First-principles data

DFT-LDA run on SnSi2O6 (space group C2) finished: directional harmonic mean hole mass ⟨1/mh*⟩⁻¹ = 2.961 m_e
AM05 run on NaAgNb2O6 (space group No. 146) (remark: doubtful) finished: directional harmonic mean hole mass ⟨1/mh*⟩⁻¹ = 2.029 m_e
vdW-DF-cx run on LiSe2NbO7 (space group Cmcm) finished: directional harmonic mean hole mass ⟨1/mh*⟩⁻¹ = 1.080 m_e
GGA-PBEsol run on InCrV2O8 (space group No. 12) (remark: doubtful) finished: directional harmonic mean hole mass ⟨1/mh*⟩⁻¹ = 3.685 m_e
LDA+U run on AuSbV2O7 (space group No. 5), +3% biaxial strain in the (001) plane, other dimensions held (remark: doubtful) finished: directional harmonic mean hole mass ⟨1/mh*⟩⁻¹ = 1.820 m_e
GGA-PBE run on KNbO2S (space group No. 99) (remark: doubtful) finished: directional harmonic mean hole mass ⟨1/mh*⟩⁻¹ = 1.362 m_e
GGA-PBEsol run on zinc indium selenide (ZnIn2Se4) (space group No. 40) finished: directional harmonic mean hole mass ⟨1/mh*⟩⁻¹ = 0.247 m_e, energy relative to the I-4 ordering = 11.32 meV atom⁻¹
GGA-PBE run on BaSrMn2O6 (space group No. 187), +2.4% uniaxial strain along [1-100] (remark: not the ground state; doubtful: the gap is so narrow that the bands may be inverted) finished: directional harmonic mean hole mass ⟨1/mh*⟩⁻¹ = 3.120 m_e
GGA-PBEsol run on NaLiSbNbS6 (space group No. 146) (remark: doubtful) finished: directional harmonic mean hole mass ⟨1/mh*⟩⁻¹ = 0.504 m_e
PW91 run on InCrO3 (space group No. 33) finished: directional harmonic mean hole mass ⟨1/mh*⟩⁻¹ = 2.317 m_e, maximum local spin moment = 2.764 Bohr magnetons [experiment: InCrO3 (Pnma): ordered moment = 2.5 μB (for Cr, at 1.5 K, by neutron diffraction, on a polycrystal)]
GGA-PBEsol run on MgCd2ZnTe4 (space group No. 8) finished: directional harmonic mean hole mass ⟨1/mh*⟩⁻¹ = 0.246 m_e
GGA-PBE run on Sc2InAl2N5 (space group No. 12) finished: directional harmonic mean hole mass ⟨1/mh*⟩⁻¹ = 0.588 m_e
RPBE run on Ge8SSe7 (space group No. 8) (remark: doubtful) finished: directional harmonic mean hole mass ⟨1/mh*⟩⁻¹ = 0.410 m_e
GGA-PBE run on CuGaSSe (space group No. 9), -1.2% biaxial strain in the (100) plane finished: directional harmonic mean hole mass ⟨1/mh*⟩⁻¹ = 0.201 m_e, E_strain = 2.717 meV atom⁻¹, average of the two in-plane principal stresses (tension taken as positive) = -1.679 GPa
GGA-PBEsol run on Pb7SSe3Te3 (space group Cm) (remark: doubtful: the gap is so narrow that the bands may be inverted) finished: directional harmonic mean hole mass ⟨1/mh*⟩⁻¹ = 0.109 m_e
r2SCAN meta-GGA run on LaHO2 (space group No. 11), -1.5% biaxial strain in the (001) plane finished: directional harmonic mean hole mass ⟨1/mh*⟩⁻¹ = 2.975 m_e, E_strain = 3.215 meV atom⁻¹, average of the two in-plane principal stresses (tension taken as positive) = -2.387 GPa
GGA-PBEsol run on HfWO5 (space group Pmc21) (remark: doubtful) finished: directional harmonic mean hole mass ⟨1/mh*⟩⁻¹ = 5.234 m_e
DFT-LDA run on Mo4Se7Te (space group No. 6) finished: directional harmonic mean hole mass ⟨1/mh*⟩⁻¹ = 1.010 m_e
mBJ run on GeSiO4 (space group No. 65), +2% biaxial strain in the (001) plane finished: directional harmonic mean hole mass ⟨1/mh*⟩⁻¹ = 1.532 m_e
GLLB-SC run on HfZr2O6 (space group No. 164), at 4 GPa finished: directional harmonic mean hole mass ⟨1/mh*⟩⁻¹ = 0.831 m_e
GGA-PBE run on Re2Se3S, 2D sheet, -0.75% biaxial strain in its plane finished: directional harmonic mean hole mass ⟨1/mh*⟩⁻¹ = 1.198 m_e
GGA-PBEsol run on Sr2PH (space group P3m1) (remark: doubtful) finished: directional harmonic mean hole mass ⟨1/mh*⟩⁻¹ = 4.283 m_e
GGA-PBE run on Al2InGaO6 (space group No. 164) finished: directional harmonic mean hole mass ⟨1/mh*⟩⁻¹ = 1.528 m_e
mBJ run on ScGa4Al3N8 (space group No. 6), -1% uniaxial strain along [100] finished: directional harmonic mean hole mass ⟨1/mh*⟩⁻¹ = 0.887 m_e
r2SCAN meta-GGA run on Sc5InAlN7 (space group Cm), -0.8% biaxial strain in the (001) plane finished: directional harmonic mean hole mass ⟨1/mh*⟩⁻¹ = 0.574 m_e, E_strain = 2.326 meV atom⁻¹, average of the two in-plane principal stresses (tension taken as positive) = -3.911 GPa
rev-vdW-DF2 run on InB7N8 (space group No. 38) (remark: doubtful) finished: directional harmonic mean hole mass ⟨1/mh*⟩⁻¹ = 1.046 m_e
GGA-PBEsol run on magnesium molybdate (MgMoO4) (space group No. 141) finished: directional harmonic mean hole mass ⟨1/mh*⟩⁻¹ = 3.774 m_e
DFT-LDA run on scandium aluminate (ScAlO3) (space group No. 155), on the lattice of InAlO3 finished: directional harmonic mean hole mass ⟨1/mh*⟩⁻¹ = 1.128 m_e
DFT-LDA run on ZnCdGaAl3O8 (space group No. 160), -1.5% biaxial strain in the (0001) plane finished: directional harmonic mean hole mass ⟨1/mh*⟩⁻¹ = 0.953 m_e
GGA-PBE run on half-Heusler ScPtSb (space group F-43m) finished: directional harmonic mean hole mass ⟨1/mh*⟩⁻¹ = 0.205 m_e, shear modulus (VRH average) = 53.44 GPa, Young's modulus E in the Hill approximation = 138.4 GPa, single-crystal elastic constant C11 = 169.9 GPa, single-crystal elastic constant C12 = 83.65 GPa
GGA-PBEsol run on Ge3Si3N8 (space group No. 6), at 4 GPa finished: directional harmonic mean hole mass ⟨1/mh*⟩⁻¹ = 1.293 m_e
r2SCAN+D3(BJ) run on Mg3H4O5 (space group No. 164) finished: directional harmonic mean hole mass ⟨1/mh*⟩⁻¹ = 1.276 m_e